the dinickel silicide(100) surface in P4/nmm (15.3 Å thin film) was studied in DFT (r2SCAN), where its calculated band gap equals 0.0 eV. Experiment gives bulk Ni2Si (Pnma) a band gap of 0 eV (metallic, no gap).
The (11-20) surface of NaCd4P3 in R-3m (4.3 Å film) was studied in DFT (r2SCAN), where its calculated band gap equals 1.0 eV. Experiment gives NaCd4P3 (R-3m) a band gap of 1.0 eV (nanostructure, diffuse reflectance).